Calculated properties

GaLi<sub>3</sub>H<sub>6</sub> [#148] by DFT-r2SCAN => computed bandgap energy 2.2 eV
IrSBr<sub>5</sub> [#2] by DFT-HSE06 => computed bandgap energy 1.9 eV
HfLi<sub>2</sub>N<sub>2</sub> [#51] by DFT-HSE06 => computed bandgap energy 2.8 eV
HgNi<sub>3</sub>GeS<sub>2</sub> [#166] by DFT-r2SCAN => computed bandgap energy 0.0 eV
MoYO<sub>4</sub> [#88] by DFT-r2SCAN => computed bandgap energy 0.4 eV
TiNbMo [P4/nmm] by DFT-r2SCAN => computed bandgap energy 0.0 eV
Ba2CuO2Cl [P63mc] by DFT-HSE06 => computed bandgap energy 4.0 eV
ThGeTe<sub>4</sub> [#36] by r²SCAN+rVV10 => computed bandgap energy 0.9 eV
CdCu<sub>2</sub>Mg<sub>4</sub>Gd [#71] by DFT-r2SCAN => computed bandgap energy 0.0 eV
Zn<sub>3</sub>H<sub>2</sub>Cl<sub>4</sub> [#84] by DFT-HSE06 => computed bandgap energy 4.9 eV
CdI2 [P-3m1] by DFT-PBE => computed bandgap energy 2.4 eV; vs lab value: band gap = 3.48 eV (an indirect gap, at 77 K, by optical absorption, on a single crystal)
NaRbTe [#61] by DFT-HSE06 => computed bandgap energy 2.6 eV
InBi [P4/nmm] by DFT (LDA) => computed bandgap energy 0.0 eV
HgAg<sub>2</sub>SiTe<sub>4</sub> [#121] by DFT-HSE06 => computed bandgap energy 0.7 eV
BiLuSe<sub>3</sub> [#12] by DD-r²SCANH with spin-orbit coupling => computed bandgap energy 1.4 eV
Sc4Pt3Si2 [P-62m] by DFT-r2SCAN => computed bandgap energy 0.0 eV
Bi2O2Se [I4/mmm] by G0W0 with spin-orbit coupling => computed bandgap energy 1.0 eV
(C<sub>2</sub>H<sub>8</sub>N)<sub>2</sub>(Br<sub>2</sub>)Br<sub>2</sub> [#12] by r²SCAN+rVV10 => computed bandgap energy 2.5 eV
AuTe2Br [Cmcm] by r²SCAN+rVV10 => computed bandgap energy 0.4 eV
Al<sub>2</sub>Cd<sub>2</sub>Te<sub>5</sub> [#1] by DFT-HSE06 => computed bandgap energy 2.4 eV
CaBe2N2 [P4/mbm] by DFT-r2SCAN => computed bandgap energy 1.3 eV
TlInCl2 [P21/m] by DFT-HSE06 => computed bandgap energy 2.1 eV
In<sub>2</sub>PS [#10] by DFT-HSE06 => computed bandgap energy 1.4 eV
MoCrCl<sub>6</sub> [#43] by HSE06+D3 => computed bandgap energy 2.5 eV
MnHfAs [#62] by DFT-r2SCAN => computed bandgap energy 0.0 eV
Al<sub>4</sub>Mg<sub>3</sub>Si<sub>3</sub>N<sub>10</sub> [#1] by DD-r²SCANH => computed bandgap energy 6.4 eV
PtRhHf [#129] by DFT-r2SCAN => computed bandgap energy 0.0 eV
K2CO3 [P21/c] by r²SCANh => computed bandgap energy 5.5 eV
PtF3 [R-3] by DFT-HSE06 => computed bandgap energy 2.5 eV
BiTeCl [P63mc] by DFT-PBE => computed bandgap energy 1.5 eV; vs lab value: band gap = 0.77 eV (an absorption edge that doping may raise slightly, at 5 K, by infrared transmission, on thin flakes)
ReNF [#62] by DFT-r2SCAN => computed bandgap energy 0.0 eV
CuPt-ordered Ga<sub>2</sub>AsP by DFT-HSE06 => computed bandgap energy 1.9 eV; vs lab value: GaP0.5As0.5 (alloy, F-43m): band gap = 2.05 eV